DFT results

MgLaZn (space group P-62m), (10-10) surface, 19.1 Å film by HSE06 => WF 2.7 eV
TiRh3 (space group #221), Lu_Ti defect, 25% Lu by vdW-DF-cx => near-Fermi-level density of states (DOS, window half-width ≈ 0.4 eV) 0.952 states/eV per atom
Ru2ZnO6 (space group #136), Ir_Ru defect, 1 in 8 by r2SCAN (remark: doubtful: the average over energy may be far from the value at the Fermi level itself, and can even change the other way) => near-Fermi-level density of states (DOS, window half-width ≈ 0.4 eV) 0.558 states/eV per atom
(100) La2FeAlO6 surface (space group #87), 10.8 Å film by PBEsol (remark: not the ground state) => ionization energy 4.8 eV
La8AsTe4S3 (space group #166), neutral V_La defect (next to 3 S and 3 Te), 32-atom cell by rev-vdW-DF2 => near-Fermi-level density of states (DOS, window half-width ≈ 0.4 eV) 0.419 states/eV per atom
LaAuO (space group #129) by PBEsol => G_VRH 20.48 GPa, VRH Young's modulus 56.79 GPa, c11 127.8 GPa, c12 58.44 GPa, c13 63.85 GPa, c33 123.5 GPa
(10-10) Mg6PtGa2 surface (space group #189), 6.7 Å film by r2SCAN (remark: doubtful) => near-Fermi-level density of states (DOS, window half-width ≈ 0.2 eV) 0.545 states/eV per atom
Y4ZnAl, (101) thin film, about 10 Å thick, with Sc for the outermost Y by MS-PBEl => near-Fermi-level density of states (DOS, window half-width ≈ 0.2 eV) 1.215 states/eV per atom
Ti2Ir (space group #139) by PET-OMat-S (machine-learned potential) => wavenumber of the lowest-lying optical phonon at the Brillouin zone centre (negative if imaginary) 169.2 cm^-1
(10-10) MgCd2Se3 surface (space group #164), 13.7 Å film by r2SCAN => surface energy per unit area 0.7 J m-2
(110) Mg4AgIn5 surface (space group #123), 6.8 Å film by r2SCAN+SOC => WF 4.0 eV
wadsleyite (Mg2SiO4) (space group #74), Pb_Si defect, 1 in 8 by HSE06 => ΔE_sub 7.4 eV
(100) CaPd2Zn2 surface (space group #139), 4.1 Å film by PBEsol => theoretical bandgap energy 0.0 eV
UPdSn (space group #194) by PBEsol+D3(BJ) => near-Fermi-level density of states (DOS, window half-width ≈ 0.2 eV) 1.400 states/eV per atom, electron spin polarization in an energy window around E_F 52.15 %, maximum site-projected spin moment 2.168 μB; vs expt.: UPdSn (antiferromagnetic phase, P63mc): ordered moment 2 μB (for U)
(100) MgMnCu2S4 surface (space group #121), 10.6 Å film by PBEsol+DMFT => largest local d moment surviving at long times in the paramagnet 4.250 μB, largest instantaneous d-electron local moment 4.328 μB
ordered Sr0.5Ca0.5TiO3 (space group #121) by r2SCAN => formation energy per atom -3.5 eV atom⁻¹
Mg2Cd2S3Se (space group Cm), (010) surface, 8.2 Å film by LDA (remark: doubtful: it includes the strain energy of another functional's geometry) => surface energy per unit area 0.5 J m-2
Sc5GeTe4 (space group I4/m), (100) surface, 13.7 Å film by r2SCAN => surface energy per unit area 0.8 J m-2
SnAt2, sheet by HISS => theoretical largest gap near E_F 2.263 eV, theoretical E_gap (HOMO-LUMO) 2.263 eV
ordered Al1.5Ga0.5TiO5 (space group #8) by MACE-MPA-0 (machine-learned potential) => volume per atom 11 Å3/atom
ordered NbSnTe2.5S0.5Se (space group #8) by r2SCAN+D3(BJ) (remark: doubtful: the cell and its end members may not have kept one structure) => energy relative to the composition-weighted average of NbSnS3Se and NbSnTe3Se in their Pm forms 10.61 meV/atom
CsNa2F3 (space group Immm), S substituting for F (6-fold site), 1 in 15 by SevenNet-0 (machine-learned potential) => ΔE_sub 5.2 eV
K4Ta3NbO12 (space group Im-3m), W substituting for Ta, 1 in 6 by r2SCAN+rVV10 (remark: doubtful) => M_tot per cell 0.333 μB, maximum site-projected spin moment 0.056 μB
RbCrSnSe4 (space group #6), Ga_Sn defect, 1 in 4 by r2SCAN => theoretical E_gap (HOMO-LUMO) 0.000 eV
Cu6V2S4Te3Se (space group Cm) by SCAN0 (remark: doubtful: it includes the strain energy of another functional's geometry) => energy relative to the composition-weighted average of Cu3VS2Te2 and Cu3VS2Se2 in their Cmm2 forms 0.023 meV/atom
(11-20) ZrNiSi surface (space group #186), 8.0 Å film by LDA (remark: doubtful: it includes the strain energy of another functional's geometry) => surface energy per unit area 2.6 J m-2
WOCl4 (space group #79), Ta_W defect, 1 in 5 by r2SCANh => theoretical largest gap near E_F 2.403 eV, theoretical E_gap (HOMO-LUMO) 0.288 eV, M_tot per cell 1 μB, maximum site-projected spin moment 0.181 μB
Tl6SBr4 (space group #128), Pb_Tl defect (site 1 of 2), 1 in 24 by HISS => theoretical largest gap near E_F 2.219 eV, maximum site-projected spin moment 0.060 μB
(110) Y4AuAl3 surface (space group #123), 10.1 Å film by PBEsol => surface energy per unit area 1.2 J m-2
rhombohedral BiFeO3 (space group #161) by SCAN => maximum site-projected spin moment 3.965 μB; vs expt.: ordered moment 3.75 μB (R3c, for Fe)
LuTaO4 (space group #12) by PBEsol => average electron effective mass 1.01 m₀
Pd6Sn2Si (space group #189) by PBEsol => bulk modulus B_0 168 GPa